At the DFT-r2SCAN level, Cu3VSe3Te (space group R3m) shows a m_e* of 1.61 m_0.

In experiments on SnO2 (P42/mnm), the volume is 11.92 Å³/atom (diffraction). According to PET-OMAD-S (machine-learned potential), orthorhombic SnO2 (space group Ama2, No. 40) has an atomic volume of 22.2 A^3/atom.

At the DFT-PBEsol level, PdAgO2 (space group P63/mmc) shows an electronic DOS in a window of about ±0.2 eV centered on the Fermi energy of 0.713 states/eV per atom.

At the SevenNet-l3i5 (machine-learned potential) level, rhombohedral CaPtAuIn (space group R3m, No. 160) shows an atomic volume of 22.9 A^3/atom.

At the DFT-HSE06 level, orthorhombic Sr2MnO3 (space group Immm, No. 71) (uniaxially strained by +0.5% along [010]) shows a computed energy band gap of 0.00 eV.

According to DFT-r2SCAN, rhombohedral Al2CO (space group R-3m, No. 166) has a lowest ω_opt(Γ) (< 0 if imaginary) of 156.3 cm⁻¹, an isotropic average of the lattice thermal conductivity tensor at room temperature of 15.37 W/(m·K), a κ_L perpendicular to c at room temperature of 16.01 W/(m·K) and an isotropic average of the lattice thermal conductivity tensor at room temperature in the absence of isotopic disorder of 15.38 W/(m·K).

According to DFT-r2SCAN, hexagonal LiO (space group P63/mmc) (+1% biaxial strain in the (11-20) plane) has a static dielectric constant κ of 9.0.

At the evGW@r2SCAN level, trigonal ScKTe2 (space group P-3m1, No. 164) shows a computed direct band gap of 3.144 eV.

At the PET-OMat-S (machine-learned potential) level, beta1-Cu3Al (space group Fm-3m) (-1.5% uniaxial strain along [111]) shows an atomic volume of 12.3 A^3/atom.

According to DFT-PBEsol, monoclinic AgZnInS3 (space group Cm, No. 8) has a Debye temperature (elastic) of 249.3 K.

At the PET-MAD-S 1.6 (machine-learned potential) level, tetragonal Zr4C3N (space group P4/mmm, No. 123) shows a Hill shear modulus of 157.6 GPa, a modulus of elasticity (Hill average) of 379.3 GPa, an elastic tensor component C11 of 412.0 GPa, an elastic tensor component C12 of 143.6 GPa, an elastic tensor component C13 of 84.97 GPa and an elastic tensor component C33 of 467.6 GPa.

At the SevenNet-l3i5 (machine-learned potential) level, KRbCu2ZrTe4 (space group P2) shows a bulk modulus of 21 GPa.

At the DFT-HSE06 level, trigonal Al3NP2 (space group P3m1, No. 156) ((0001)-plane biaxial strain: -3%, cell clamped out of plane) shows a computed energy band gap of 0.80 eV.

At the DFT-HSE06 level, In3Al2P2Sb3 (space group R3m) (-3% biaxial strain in the (0001) plane) shows a computed energy band gap of 0.28 eV.

At the DD-RSH-CAM level, tetragonal YGa2AlN4 (space group I-4, No. 82) (at the lattice parameters of ScGa2AlN4) shows a computed direct band gap of 4.652 eV.

According to rVV10, orthorhombic CoTeI (space group Pmmn, No. 59) (remark: without LO-TO splitting) has a top zone-centre optical mode of 231 cm⁻¹.